DFT results

When La2AsSe (Pmmn) is calculated with BEEF-vdW, the DOS near EF (about ±0.4 eV) is 0.496 states/eV per atom.
We ran r2SCAN meta-GGA on the As_O defect (2-fold site) in palmierite-type Ba3Nb2O8 (on 1 of 16 sublattice sites) and found that its a-axis lattice constant is 6.067 Å, its unit-cell parameter c is 22.29 Å, its mean distance between the dopant and the closest atom is 2.443 Å and its relative change in mean atomic volume is 4.546 %.
When the Co_Ni defect in Al4 Ni1 Rh2 Ru1 (Amm2) (on 1 of 4 sublattice sites) is calculated with r2SCAN meta-GGA, the substitutional energy is 0.21 eV.
We ran DSH on a neutral Ca vacancy in Ca3InN3 (P63/m) (28-atom cell) (remark: doubtful) and found that its calculated largest energy gap near the Fermi level is 1.729 eV and its calculated HOMO-LUMO gap is 1.729 eV.
When the neutral v_K defect in I5 K2 Mn1 (I4mm) (32-atom supercell) is calculated with DFT (PBEsol), the net magnetic moment of the simulation cell (spin only) is 15 Bohr magnetons and the max. atomic spin moment ms is 3.646 Bohr magnetons.
When the Cd_Bi defect (site 2 of 2) in Bi2 La1 O6 Sc1 (R3) (on 1 of 6 sublattice sites) is calculated with HSE06 hybrid DFT (remark: doubtful: it includes the strain energy of another functional's geometry), the substitutional energy is 1.27 eV.
When the (100) surface of Ca1 Co1 Ge2 Ni1 (I-4m2) (7.9 Å slab) is calculated with PET-OMat-S (machine-learned potential), the surface energy is 1.16 J/m^2.
When the (11-20) surface of C2 Ga1 Sn1 Zr4 (P-6m2) (8.3 Å slab) is calculated with HSE06 hybrid DFT, the calculated electronic band gap is 0.00 eV.
We ran HSE06 hybrid DFT on As1 B4 P2 Sb1 (R3m) and found that its calculated largest energy gap near the Fermi level is 0.932 eV and its calculated HOMO-LUMO gap is 0.932 eV.
When the Sc_Nb defect in Co8 Nb2 Ta1 Ti1 (P-4m2) (on 1 of 4 sublattice sites) is calculated with r2SCAN meta-GGA, the DOS near EF (about ±0.4 eV) is 1.044 states/eV per atom, the spin polarization P close to the Fermi level is -3.98 % and the max. atomic spin moment ms is 1.414 Bohr magnetons.
We ran DFT (PBEsol) on the Co_Ru defect (site 4 of 9) in Ir5 Ru9 (P3m1) (11.1% Co doping) and found that its DOS near EF (about ±0.4 eV) is 0.922 states/eV per atom, its spin polarization P close to the Fermi level is -1.12 % and its max. atomic spin moment ms is 1.389 Bohr magnetons.
We ran r2SCAN meta-GGA on Ag2 Hg1 S4 Si1 (Pmn21) and found that its energy at which optical absorption first reaches 10 per micrometre is 2.440 eV, its reflectance at 589 nm is 24.39 %, its real refractive index (589 nm) is 2.929, its k at 589 nm is 0.240, its real refractive index (193 nm) is 2.165 and its k at 193 nm is 1.523.
When Hf1 O6 Sc1 Ta1 (P42nm) is calculated with DD-RSH-CAM, the calculated largest energy gap near the Fermi level is 6.346 eV and the calculated HOMO-LUMO gap is 6.346 eV.
We ran HSE06 hybrid DFT on a (010) film of dicopper tin trisulfide (ca. 11 Å thick, in the ordered crystal's own setting, outermost S sites occupied by Se) and found that its calculated electronic band gap is 0.82 eV.
When the (001) surface of In4 Rh1 (P4/mmm) (17.9 Å slab) is calculated with DFT (PBEsol), the surface energy is 0.63 J/m^2.
When Li substituting for Au in Sr2Pt3AuSi4 (P-4m2) (1 in 4) is calculated with N12, the DOS near EF (about ±0.4 eV) is 0.425 states/eV per atom.
We ran PET-MAD-S 1.6 (machine-learned potential) on the Cd_In defect in In1 Mg2 Ru1 (P63/mmc) (on 1 of 8 sublattice sites) and found that its substitutional energy is 0.71 eV.
We ran r2SCAN-L on Ti8CoRhAl6 (P1) and found that its DOS near EF (about ±0.4 eV) is 0.870 states/eV per atom.
When Ba3 Bi1 Cl3 Sb2 Sr3 (Cm) is calculated with rMS-RPBEl (remark: doubtful: it includes the strain energy of another functional's geometry), the mixing energy relative to BaSrSbCl and BaSrBiCl in the R3m structure is -0.228 meV atom⁻¹.
We ran MACE-MPA-0 (machine-learned potential) on Co3 Sc2 Ta1 (P4/mmm) and found that its V/N is 15.0 Å^3/atom.
When a (100) film of strontium trisulfide (thickness ≈ 13 Å, Te substituted for the outermost S) is calculated with r2SCAN meta-GGA, the calculated electronic band gap is 1.36 eV.
When the Si_P defect (site 2 of 6) in As2 Mo3 P6 W1 (Cm) (on 1 of 18 sublattice sites) is calculated with PET-OMAD-S (machine-learned potential), the substitutional energy is 0.37 eV.
We ran WC on Ni2 Si2 Ti1 (I4/mmm) and found that its formation energy per atom is -0.68 eV atom⁻¹.
We ran HSE06 hybrid DFT on potassium cyanide (Pmmn) and found that its a-axis lattice constant is 4.234 Å, its lattice parameter b is 6.177 Å and its unit-cell parameter c is 5.308 Å. When KCN (Pmmn) is measured, a = 4.192 Å (5 K, neutron powder diffraction, on the paper's own axes).
We ran DFT (PBEsol) on Co2 Fe1 Si1 (Fm-3m) and found that its DOS near EF (about ±0.4 eV) is 1.135 states/eV per atom, its spin polarization P close to the Fermi level is -66.90 % and its max. atomic spin moment ms is 2.698 Bohr magnetons. Experimentally, it has an ordered moment of 2.6 μB (L2_1 full Heusler, for Fe, 300 K, XMCD at L2).
When a (010) film of scandium orthoaluminate (ca. 8 Å thick, in the ordered crystal's own setting, outermost Sc sites occupied by Ga) is calculated with DFT-LDA, the calculated smallest valence-to-conduction band gap at the same k-point is 3.034 eV.
When As1 P1 Sb2 Sc4 (P4/mmm) is calculated with HSE06 hybrid DFT, the DOS near EF (about ±0.4 eV) is 0.101 states/eV per atom and the mixing energy relative to Sc2AsSb and Sc2PSb in the P4/mmm structure is 2.063 meV atom⁻¹.
When the (110) surface of Ba1 Bi1 Hg1 Na1 (F-43m) (11.3 Å slab) is calculated with HSE06 hybrid DFT, the electron affinity (EA) is 2.40 eV.
We ran r2SCAN meta-GGA on a neutral Mg vacancy in MgCu6Si2 (P4/mmm) (36-atom cell) and found that its DOS near EF (about ±0.4 eV) is 0.294 states/eV per atom.
When the (100) surface of V8Au (I4/mmm) (4.4 Å film) is calculated with HISS, the vacuum work function is 3.64 eV.
When the (100) surface of Fr1 Li1 Po1 (P4/nmm) (15.4 Å slab) is calculated with HLE17, the ionisation energy is 4.36 eV.
We ran MS1 on the neutral Va_V defect in vanadium trichloride (P-31m) (24-atom host supercell, V-rich regime) (remark: doubtful: it includes the strain energy of another functional's geometry) and found that its E_f is 6.84 eV.